* rhombohedral ordered Ge0.125Si0.875 (space group R3m), (0001)-plane biaxial strain: +1%: GFN1-xTB (tight binding) conduction-band effective mass 0.35 m₀
* trigonal ordered Mg0.25Zn0.75O (space group P3m1), (0001) biaxial strain, ε∥ = +1.6%, ε⊥ = 0: HSE06@PBE calculated lowest direct band-gap energy E_dir 2.919 eV [expt.: Mg0.25Zn0.75O (alloy, wurtzite, P63mc): band gap 3.8 eV (film, 300 K, optical absorption)]